InAlW2O8 (space group P-3m1) was studied in r2SCAN, where its highest vibration at Γ, without the longitudinal shift equals 1043 cm⁻¹, its strongest Raman line between 120 and 400 cm⁻¹ equals 378 cm⁻¹, its scattering efficiency of the strongest Raman line between 120 and 400 cm⁻¹ equals 174.6 10⁻⁹ per cm and steradian, its scattering efficiency of all the Raman lines between 120 and 400 cm⁻¹, longitudinal ones aside equals 358.3 10⁻⁹ per cm and steradian and its share of the strongest Raman line between 120 and 400 cm⁻¹ in the spectrum's area equals 29 %.

ThP2S6 (space group P42/m) was studied in Boltzmann equation in r2SCAN+rVV10, where its mean lattice thermal conductivity at 300 K by the Boltzmann equation in r2SCAN equals 1.86 W/(m K), its lattice thermal conductivity in its worst direction at 300 K by the Boltzmann equation in r2SCAN equals 1.72 W/(m K) and its ratio of the best direction's lattice thermal conductivity to the worst's at 300 K by the Boltzmann equation in r2SCAN equals 1.25.

lead bismuth oxyiodide (PbBiO2I) (space group I4mm) was studied in HSE06, where its computed least direct gap equals 3.09 eV.

Within r2SCAN+rVV10, KSi4(SeH)3Se7 (space group P-1) is found to have a formation energy of -0.47 eV per atom.

Ba3(BO3)As (space group P6_3/mmc) was studied in an independent-particle absorption spectrum (r2SCAN, shifted to HSE06's gap), where its birefringence at 589 nm equals 0.006, its refractive index at 589 nm equals 2.42 and its computed height of the onset of absorption above the band gap equals 0.33 eV.

Within optB86b-vdW, Ca2Sb (space group I4/mmm) is found to have a volume of 30.8 Å³ per atom. Experiment gives Ca2Sb (I4mm) a volume of 30.04 Å³/atom (diffraction).

NbO2(ClO2) (space group Cc) was studied in r2SCAN+rVV10, where its formation energy equals -1.54 eV per atom.

NiSiSe (space group P2_13) was studied in r2SCAN, where its density equals 5.96 g/cm³ and its cohesive energy equals 4.24 eV/atom.

Within r2SCAN with independent particles and HSE06's gap, Ba2HfTiO6 (space group Fm-3m) is found to have an electronic permittivity by independent particles of 4.59, a Abbe number of 26.1, a spread of the onset of absorption between polarisations of 0.00 eV and an absorption coefficient at 589 nm of 0.00 per μm.

Within PBEsol, Rb2NbVO6 (space group C2/m) is found to have a density of 4.00 g/cm³.

Within r2SCAN, Sr4NiAu (space group Pmc21) is found to have a width of the clear window above the lowest plasmon of 0.00 eV, a width of the hyperbolic range of photon energy of 0.00 eV, a chroma C* of 5, a lightness L* of 79, a redness a* of 5 and a yellowness b* of 1.

Sr2HgUO6 (space group C2/m) was studied in r2SCAN, where its computed least direct gap equals 1.84 eV.

aluminum orthophosphate (AlPO4) (space group I-4) was studied in the Bethe-Salpeter equation (on r2SCAN's bands, from G0W0's gap), where its computed photon energy of the first bright exciton (counted from G0W0's gap) equals 9.50 eV.

Within PBEsol, V2WOs2Si (space group P4/mmm) is found to have a magnetic moment of 0.00 μB per atom.

Within r2SCAN, for the best-conducting or the mean polarisation, ScZrP (space group Pnma) (remark: above a zero of ε1 at 0.16 eV that is too damped to count) is found to have an energy of the lowest plasmon for the best-conducting or the mean polarisation of 17.81 eV.

Within r2SCAN, BST50 (BaSrTi2O6) (space group P6_3/mmc) is found to have a cohesive energy of 6.39 eV/atom.